* zincblende aluminum arsenide, (110) face, thickness t = 6.1 Å: BLYP (remark: doubtful: it includes the strain energy of another functional's geometry) γ_surf 0.6 J/m²
* ordered Ge1.5Si1.5N4 (R3, no. 146), sulfur at the nitrogen position (next to 2 Ge and 1 Si), 1 of 16 replaced: PBE a-axis length 9.593 Å, lattice parameter c 5.957 Å, mean dopant-site bond length (CN = 3) 2.256 Å, atomic volume change ΔΩ/Ω0 4.960 %
* CaLiN (Pnma, no. 62), neutral calcium antisite on the lithium site, 24-atom supercell: r2SCAN calculated largest Eg near the Fermi energy 1.706 eV, calculated E_LUMO − E_HOMO 0.000 eV
* GaInAsSb (Pmm2, no. 25), zinc at the gallium position, 1 of 8 replaced: PBE (remark: doubtful) ΔE_sub 0.3 eV
* Janus PtSSe (P3m1, no. 156), two-dimensional (2D) nanosheet, 1 ML: PBE+D3(BJ) cleavage energy Ecl 0.6 J/m²
* Hg3Zn2CdS3Se3 (P31m): r²SCAN+rVV10 (remark: doubtful: it includes the strain energy of another functional's geometry) formation energy per atom -0.5 eV atom⁻¹
* La4S5O (Cm), (010) surface, 6.4 Å film: PBE+D3(BJ) (remark: doubtful: it includes the strain energy of another functional's geometry) γ_surf 0.9 J/m²
* GeSi2O6 (C2), Ga substituting for Si, 1 in 8: vdW-DF2 cell spin magnetic moment 1 Bohr magnetons, largest local spin magnetic moment μ_spin 0.188 Bohr magnetons
* NbW3S7Se (P3m1, no. 156): GFN1-xTB (tight binding) average DOS within approximately ±0.4 eV of the Fermi level 0.254 states/eV per atom
* SnZn2GeO6 (R3, no. 146), lithium at the zinc position (3-fold site), Li doping level: 25%: PBE cell spin magnetic moment 0.999 Bohr magnetons, largest local spin magnetic moment μ_spin 0.070 Bohr magnetons
* Ga2PtFe (P4/mmm, no. 123): PW91 (remark: doubtful: it includes the strain energy of another functional's geometry) formation energy per atom -0.2 eV atom⁻¹
* Al2Ga3P3As2 (R3m, no. 160), (11-20) face, thickness t = 3.9 Å: PBE valence band maximum below the vacuum level 5.7 eV
* PtAl2Th (Cmcm, no. 63): r²SCAN+SOC formation energy per atom -0.9 eV atom⁻¹
* SnAgAu2 (P-6m2, no. 187), (11-20) face, thickness t = 8.3 Å: LDA average DOS within approximately ±0.2 eV of the Fermi level 0.301 states/eV per atom
* PdFeAs2Se2 (P2_1, no. 4), (100) face, thickness t = 5.8 Å: PBEsol (remark: doubtful) valence band maximum below the vacuum level 4.6 eV
* Sr2HfRuO6 (I4/m), (100) surface, 5.7 Å film: PBE net magnetic moment μ 0.2 μ_B/atom
* CoAl3 (Pm-3m): r²SCAN+rVV10 average DOS within approximately ±0.4 eV of the Fermi level 0.342 states/eV per atom
* face-centered cubic palladium: r²SCAN+SOC average DOS within approximately ±0.2 eV of the Fermi level 1.955 states/eV per atom, Fermi-surface average of vF 2.955 10⁵ m/s
* Al2CS (P3m1, no. 156), (11-20) face, thickness t = 3.5 Å: HSE06@PBE CBM depth below vacuum 3.1 eV
* NiCoB2 (Amm2, no. 38): PBEsol formation energy per atom -0.4 eV atom⁻¹
* SnPb4Se5 (I4/mmm, no. 139), (110) face, thickness t = 12.1 Å: LDA CBM depth below vacuum 3.9 eV
* NiFeLuB2C (I-4m2, no. 119): LDA largest local spin magnetic moment μ_spin 0.401 Bohr magnetons, ΔE_mix vs. I4/mmm LuNi2B2C and I4/mmm LuFe2B2C 14.68 meV atom⁻¹
* sphalerite-type zinc telluride, (110) face, thickness t = 6.4 Å: LDA valence band maximum below the vacuum level 5.3 eV; vs lab value: ionisation energy = 5.76 eV ((110) face)
* ordered In0.25Ga0.75Sb (P-43m, no. 215): PBEsol (remark: doubtful) S-wave velocity of the polycrystalline material 1.729 km s⁻¹, θD^el 186.1 K
* Ta2LiNaO6 (R3, no. 146): PBE formation energy per atom -2.7 eV atom⁻¹
* NaH3SeO5 (Cc): MACE-MPA-0 (machine-learned potential) average volume per atom 13 Å³ per atom
* NbTa2C3 (P-3m1, no. 164): PBEsol a-axis length 3.144 Å, lattice parameter c 7.697 Å
* CrB-type calcium monosilicide: PBE+D3(BJ) average volume per atom 23 Å³ per atom; vs lab value: volume = 24.22 Å³/atom (diffraction)
* Nb4GaSe8 (F-43m, no. 216), neutral niobium vacancy defect, 26-atom host supercell, chemical potentials taken from the elemental phases: PBEsol ΔEf 3.2 eV
* aluminum nitride (AlN) (Fm-3m, no. 225), (110) face, thickness t = 10.1 Å: PBE CBM depth below vacuum 3.5 eV; vs lab value: AlN (P63mc): electron affinity = 1.9 eV
* GaInSSe (P3m1, no. 156), neutral gallium vacancy defect (next to 1 Ga and 3 S), 32-atom host supercell, chemical potentials taken from the elemental phases: PBE+D3 (remark: doubtful: it includes the strain energy of another functional's geometry) ΔEf 2.9 eV
* ordered WS1.5Te0.5 (Pmn2_1, no. 31): r²SCAN+D3(BJ) arithmetic mean of the Voigt and Reuss shear moduli 39.84 GPa, Hill-averaged Young's modulus 96.11 GPa, Poisson's ratio (Voigt–Reuss–Hill average) 0.206